In$_{2}$GaSb$_{2}$As (Cm), (010) surface, 4.5 Å film by r2SCAN+D4 → theoretical smallest direct gap 1.701 eV
Cd$_{2}$ZnSSe$_{2}$ (I-4m2), (100) surface, 4.2 Å film by HSE06@PBE → theoretical smallest direct gap 2.864 eV
Na3Ag2F5 (Immm), (010) surface, 7.3 Å film by HSE06@PBE → theoretical smallest direct gap 3.490 eV
Na4SnS4 (P-421c), (001) surface, 7.0 Å film by HSE06@PBE → theoretical smallest direct gap 3.035 eV
CdHg$_{4}$Se$_{4}$Te (Imm2), (010) surface, 6.7 Å film by PBE+D3(BJ) → theoretical smallest direct gap 0.639 eV
Pt4SeS7 (P3m1), sheet, 2 layers by hybrid DFT (HSE06) → theoretical smallest direct gap 2.093 eV
rocksalt silver(I) bromide (Fm-3m), (001) surface, 8.8 Å film by DFT (PBE) → theoretical smallest direct gap 2.265 eV; vs expt.: bulk AgBr (phase not stated): smallest direct gap 4.44 eV (4.2 K, exciton peak plus binding energy, optical absorption)
dilithium metasilicate (Cmc2$_{1}$) by DFT (r2SCAN) → theoretical smallest direct gap 6.374 eV
α-cristobalite germanium oxide (P4$_{1}$2$_{1}$2), (001) surface, 5.5 Å film by HSE03 → theoretical smallest direct gap 3.346 eV; vs expt.: bulk GeO2 (rutile, P42/mnm): band gap 4.68 eV (10 K, optical absorption)
SnBiSbTe$_{4}$ (R3m), 2D sheet, 1 layer by HSE03 → theoretical smallest direct gap 1.006 eV
In$_{2}$GaP$_{2}$As (Imm2), (100) surface, 4.2 Å film by HSE06@PBE → theoretical smallest direct gap 2.510 eV
SnSSe (Cm), 2D sheet, 1 layer by HSE06@PBE → theoretical smallest direct gap 1.622 eV